MgCu2-type BaPd2: theory against experiment

Lattice constant a. Calculations give 7.899 Å with DFT-PBEsol and 8.018 Å with DFT-r2SCAN. Experiment gives 7.953 Å (powder), 7.937 Å (MgCu2 type) and 7.967 Å (C15).